First-principles data

pyrochlore Y2Hf2O7 / HSE06 / theoretical smallest direct gap: 4.77 eV / theoretical band gap with SOC: 4.69 eV
Ni6Cu3InGa2 (P-3m1) / r2SCAN / ΔEf: -0.15 eV/atom
Mn3Si2O(PO4)6 (R-3) / r2SCAN+U / magnetization M: 0.00 μB/atom
BaLa2Ru2Ge2O (P4/nmm) / r2SCAN / mean atomic volume: 22.4 Å^3/atom
YIr3Sn2 (P6mm) / r2SCAN / theoretical electronic band gap: 0.00 eV
(100) Sr3Zr2O5S2 surface (Cmc21) / r2SCAN / E_surf: 0.32 J/m2
KNaSr2Ti2Ta2N8 (P4/nmm) / r2SCAN / Wulff-averaged surface energy: 0.60 J/m2 / largest {hkl} Wulff area fraction: 67 % / flatness of the Wulff construction: 3.81 / elongation of the Wulff shape: 1 / equilibrium morphology sphericity: 0.67 / formation energy of a 5-nanometer particle: -1.196 eV/atom
BaCu2CdO4 (I-42m) / PBEsol / mass density: 6.78 g/cm3 / energy above the lowest-energy combination of other phases: 69 meV per atom / electronic density of states at the Fermi level N(EF): 0.28 per eV per atom
W2Fe3Si (P63/mmc) / r2SCAN / ΔEf: -0.15 eV/atom
CuSiP2 (I-42d) / r2SCAN / magnetization M: 0.00 μB/atom
(110) MoO3 surface (Cc) / r2SCAN (remark: may be polar) / E_surf: 1.19 J/m2
(001) Ba2Sc8Co3Ir5 surface (I4/mmm) / r2SCAN / work function Φ: 2.35 eV
hafnon (HfSiO4) / r2SCAN / ΔEf: -3.45 eV/atom [experiment: formation enthalpy = -2050 kJ/mol (powder, 298 K, drop solution calorimetry)]
CuTcO4 (Cmcm) / r2SCAN+U+rVV10 / magnetization M: 0.00 μB/atom
Ni9Au2O13 (Pm) / r2SCAN / theoretical electronic band gap: 0.00 eV
Ta4FeSi (P4/mcc) / r2SCAN / bulk modulus B0: 219 GPa
CsBaSr2Ge4 (Pmmn) / r2SCAN / mean atomic volume: 33.4 Å^3/atom
AcO (P3m1) / r2SCAN+rVV10 / mean atomic volume: 22.9 Å^3/atom
HgIn6Te4 (P-1) / r2SCAN+rVV10 / mean atomic volume: 30.4 Å^3/atom
NbGa2 (I41/amd) / r2SCAN / mass density: 7.99 g/cm3 / energy above the lowest-energy combination of other phases: 39 meV per atom / atomisation energy per atom: 4.38 eV/atom / electronic density of states at the Fermi level N(EF): 0.34 per eV per atom
K2Cr3S6 (C2/m) / r2SCAN (remark: the magnetic order is undecided) / maximum magnetic moment on an individual atom: 2.73 Bohr magnetons / spontaneous magnetization: 0.39 T / absolute DOS spin polarization at EF: 98 % / FM stabilisation energy against the most favourable competing order: 2 meV per magnetic atom
Ba2Gd2Co6Si6I (I4/mmm) / r2SCAN / Wulff-averaged surface energy: 0.44 J/m2 / largest {hkl} Wulff area fraction: 79 % / flatness of the Wulff construction: 7.43 / elongation of the Wulff shape: 1 / equilibrium morphology sphericity: 0.52 / formation energy of a 5-nanometer particle: -0.626 eV/atom
(210) Hf4Ir2Pd2Sn2SbAs surface (C2) / r2SCAN (remark: may be polar) / E_surf: 1.83 J/m2
OsSbS (Fdd2), no spin / r2SCAN+rVV10 / mass density: 10.27 g/cm3 / atomisation energy per atom: 5.14 eV/atom [experiment: OsSbS (arsenopyrite type, P21/c): density = 10.35 g/cm³ (298 K, X-ray density)]
BiReO5 (P-1) / r2SCAN+rVV10 / energy above the lowest-energy combination of other phases: 9 meV per atom
Ga2SiO5 (Pnma), carriers: electrons / HSE06 / minimum vertical separation between the two lowest conduction bands near the CBM (HSE06, up to 5 eV): 2.55 eV
PdPt2Ag12Au21 (P-1) / r2SCAN / mass density: 15.91 g/cm3 / energy above the lowest-energy combination of other phases: 7 meV per atom / atomisation energy per atom: 3.45 eV/atom / electronic density of states at the Fermi level N(EF): 0.26 per eV per atom
MgMn3Au2Te12 (P21), (010) surface, slab: large / RPBE / H adsorption energy (RPBE): 0.62 eV / E_ads of CO (RPBE): -0.52 eV / RPBE adsorption energy of H relative to that of CO: 1.13 eV
Mg8WO4(SO4)7 (Cmm2) / r2SCAN / mean linear thermal expansion coefficient at room temperature within the full quasi-harmonic approximation (r2SCAN): 14.9 ppm/K / percentage of the positive CTE contribution offset by negative-Grüneisen modes at room temperature (r2SCAN): 0.00 %
Ca5Si4B30 (Pmma) / r2SCAN / mean atomic volume: 11.2 Å^3/atom
Li3GaO3 (R-3) / r2SCAN+rVV10 / ΔEf: -2.07 eV/atom
Mg5Rh2Pd (Immm), (001) surface, slab: large / RPBE / E_ads of CO (RPBE): -0.40 eV